First-principles data

HSE06 predicts that NaAlI4 (#82) has a calculated band-gap energy of 4.83 eV.

PET-OMAD-S (machine-learned potential) predicts that ordered AlP0.2As0.8 (#82) has a volume per atom of 22.4 Å³ per atom.

HSE06 predicts that A-type Y2O3 (#164) (+0.8% (0001) biaxial strain) has a calculated band-gap energy of 5.69 eV. Experimentally, unstrained Y2O3 (Ia-3) has a band gap of 5.6 eV (approximate).

BEEF-vdW gives Pb4Bi (P-3m1) a volume per atom of 33.3 Å³ per atom.

GW (G₀W₀@r2SCAN) gives ordered In0.5Al0.5P (#115) a calculated band-gap energy of 2.37 eV. When In0.5Al0.5P (zincblende random alloy, F-43m) is measured, the smallest direct gap is 2.6 eV (film, low-temperature optical absorption).

PBEsol gives AuAt (#216) a volume per atom of 35.3 Å³ per atom.

r2SCAN predicts that CsRb2AgF4 (#44) has a volume per atom of 21.9 Å³ per atom.

r2SCAN gives ScO2 (P-1) (remark: without LO-TO splitting) a highest optical phonon frequency at Γ of 1063 1/cm.